When FePt (P4/mmm) is measured, the formation enthalpy is -45.9 kJ/mol, or -0.238 eV per atom (give or take 0.02). We ran DFT (PBEsol) on the Fe-Pt compound FePt (space group Pm-3m, no. 221) (remark: not the ground state) and found that its E_form is -0.01 eV per atom.

Measurements on MgSiO3 (enstatite, Pbca) find a band gap of 8.8 eV (300 K, normal-incidence specular reflectance). We ran HSE06@PBE on bridgmanite (MgSiO3) (space group Pnma) and found that its theoretical band gap is 8.24 eV.

We ran rev-vdW-DF2 on PbSnO₂ (lead tin oxide) (space group P4mm, no. 99) (+1.2% biaxial strain in the (001) plane) and found that its strain energy is 2.117 meV atom⁻¹ and its mean in-plane stress σ∥ (positive = tensile) is 1.573 GPa.

When HfWTi₂O₈ (hafnium tungsten titanium oxide) (space group P-4m2, no. 115) (+2% biaxial strain in the (110) plane) is calculated with DFT (PBE), the maximum atom-resolved spin moment is 0.536 μ_B, the strain energy is 3.933 meV atom⁻¹ and the mean in-plane stress σ∥ (positive = tensile) is 2.775 GPa.

When InF3 (R-3c) is measured, the band gap is 8.2 eV. When InF₃ (indium fluoride) (space group R-3c, no. 167) is calculated with DFT (PBEsol), the theoretical lowest direct bandgap is 3.885 eV.

When the Y-Cu-Ga compound Y₂CuGa₈ (space group P4/mmm, no. 123) (+1% uniaxial strain along [100]) is calculated with r2SCAN meta-GGA, the lattice parameter c is 10.87 angstrom, the density is 6.550 g cm⁻³, the average nearest-neighbour interatomic distance is 2.755 angstrom, the shortest center-to-vertex distance in the Cu coordination polyhedron is 2.517 angstrom, the d_max from Cu to its first coordination shell is 2.538 angstrom and the mean ε_trans is -0.261 %.

We ran DFT (PBEsol) on SrAl₂Si₂ (strontium aluminum silicide) (space group P-3m1, no. 164) (+1% uniaxial strain along [0001]) (remark: without LO-TO splitting) and found that its highest optical phonon frequency at Γ is 368 1/cm.

When ordered Ga₀.₂₅In₀.₇₅N (space group P-43m, no. 215) is calculated with r2SCAN meta-GGA, the theoretical lowest direct bandgap is 0.275 eV.

When NbWS2Se2 (space group P3m1) (-2.4% biaxial strain in the (0001) plane) is calculated with PBE+D3(BJ), the out-of-plane strain ε⊥ for the (0001) orientation is 0.719 %.

When ordered SrHf₀.₅Ti₀.₅O₃ (space group P4/mmm, no. 123) (-1.6% biaxial strain in the (001) plane) is calculated with DFT (PBEsol), the out-of-plane strain ε⊥ for the (001) orientation is 0.834 %.

When Al₂GaNP₂ (space group P3m1, no. 156) (at 1.5 GPa) is calculated with r2SCAN meta-GGA, the theoretical band gap is 0.00 eV.

When KCoZr2F11 (space group C2/m) is calculated with r2SCAN meta-GGA, the maximum atom-resolved spin moment is 2.800 μ_B.

When V₃Ni₂₀B₆ (vanadium nickel boride) (space group Fm-3m, no. 225) is calculated with DFT (PBE), the unit-cell parameter a is 10.45 angstrom.

We ran PET-MAD-S 1.6 (machine-learned potential) on ordered In₀.₂Ga₀.₄Al₀.₄Sb (space group R3m, no. 160) (-2% biaxial strain in the (0001) plane) and found that its average volume per atom is 29.5 Å³ per atom.

When ordered GaTe₀.₅Se₀.₅ (space group P-3m1, no. 164) is calculated with optB88-vdW, the average volume per atom is 28.4 Å³ per atom.

We ran PBE+D3(BJ) on ordered W₀.₅Mo₀.₅S₁.₅Se₀.₅ (space group P3m1, no. 156) (remark: without LO-TO splitting) and found that its highest optical phonon frequency at Γ is 442 1/cm.